First-principles data

| crystal | symmetry | case | observed | functional | result |
|---|---|---|---|---|---|
| AlBS$_3$ | Cc, #9 | - | - | HSE06 | calculated bandgap energy 3.15 eV |
| Ce$_2$ThO$_6$ | Immm, #71 | - | - | Boltzmann equation in PBEsol | directionally averaged phonon thermal conductivity at room temperature calculated with PBEsol 10.1 W/mK |
| Bi2TeS2 | R3m | - | - | r2SCAN+D4 | effective mass of electrons 0.31 m0 |
| In$_2$Ga$_4$O$_9$ | P6$_3$/mcm, #193 | - | - | r2SCAN | density 6.55 g/cm³; formation energy with respect to competing phases 25 meV/atom; atomization energy per atom 4.77 eV per atom |
| titanium dioxide(H) | - | - | TiO2 (phase not stated): band gap 3.0 eV (bulk) | r2SCAN | calculated bandgap energy 3.04 eV |
| Ag2Ta3TeS6 | Amm2 | - | - | r2SCAN, for the best-conducting or the mean polarisation | lowest plasmon energy ħω_p (highest-conductivity or averaged polarization) 0.82 eV |
| TaMo | P4/nmm | - | - | r2SCAN | enthalpy of formation -0.18 eV per atom |
| molybdenum trioxide (MoO$_3$) | P4/nmm, #129 | - | MoO3 (Pnma): volume 12.69 Å³/atom (diffraction) | r2SCAN+D4 | volume 14.1 Å3/atom |
| LaReN$_2$ | P4/mmm, #123 | - | - | r2SCAN+rVV10 | enthalpy of formation -1.12 eV per atom |
| perovskite CaMoO$_3$ | - | - | - | r2SCAN | highest magnetic moment on any atom 0.86 Bohr magnetons; magnetic polarization J 0.00 T; absolute DOS spin polarization at E$_F$ 0.0 %; magnetic energy difference ΔE = E$_{other}$ − E$_{FM}$ (lowest-energy other order) -90 meV per magnetic atom |
| Ba$_2$LaGaO$_5$ | Ima2, #46 | - | - | DD-r2SCANH with spin-orbit coupling | E$_g$^dir − E$_g$ (DD-r2SCANH) 0.14 eV |
| Ca$_2$CdP$_2$ | Cmc2$_1$, #36 | - | - | r2SCAN | net spin moment 0.00 μB per atom |
| HfZrB$_2$ | Amm2, #38 | - | - | r2SCAN | enthalpy of formation -0.75 eV per atom |
| AgBiO$_2$ | P2$_1$/m, #11 | - | - | r2SCAN | static dielectric constant ε$_0$ 22.4 |
| Na2LiPd3 | R-3m | - | - | PBEsol | phonon-limited electrical resistivity at room temperature in the lowest-resistivity direction 4.25 uOhm cm; electrical resistivity anisotropy ratio (max/min) 5.08; phonon contribution to the electrical resistivity at 77 K (Ziman formula) 1.10 uOhm cm; temperature coefficient of resistivity (TCR) due to electron-phonon scattering at room temperature 0.35 % per K; τ$_{Drude}$(300 K) 35.5 fs; plasma frequency (PBEsol) 4.87 eV |
| LiMgHfH5 | P3m1 | - | - | r2SCAN | volume 9.3 Å3/atom |
| Y$_2$Pt$_2$Tl | P4/mbm, #127 | - | - | r2SCAN | enthalpy of formation -1.09 eV per atom |
| CsNa$_2$CuO$_2$ | Pnnm, #58 | temperature: 300 | - | Boltzmann equation in r2SCAN | directionally averaged lattice thermal conductivity κ$_L$ at room temperature from the r2SCAN phonon BTE 1.46 W/mK |
| Pb$_3$(CN$_2$)S$_2$ | C2/m, #12 | gap: HSE06, wavelength: 589, thickness: 500 | - | r2SCAN+rVV10 | calculated Kane energy at the minimum direct band gap 1.47 eV |
| RbZn$_2$Bi$_2$ | I4/mmm, #139 | - | - | r2SCAN+rVV10 | transparency bandwidth above the lowest plasmon energy 0.00 eV; bandwidth of hyperbolic dispersion 1.19 eV; CIELAB chroma 16; color coordinate L* 60; CIE a* -3; CIE 1976 colour parameter b* -16 |
| Rb$_3$Cu$_3$Sb$_2$ | R-3m, #166 | - | - | HSE06 | calculated min. direct gap 1.88 eV; density 4.45 g/cm³; formation energy with respect to competing phases 1 meV/atom |
| Ba$_2$MoO$_3$F$_4$ | Cc, #9 | - | - | r2SCAN | density 5.25 g/cm³; formation energy with respect to competing phases -28 meV/atom; atomization energy per atom 5.54 eV per atom |
| Pt$_2$Se$_5$Br$_4$ | P2/m, #10 | - | - | r2SCAN+D4 | enthalpy of formation -0.25 eV per atom |
| RuRh2H8 | P4/mmm | - | - | r2SCAN with the coupling to phonons | r2SCAN Sommerfeld coefficient 2.21 mJ/(mol K²) |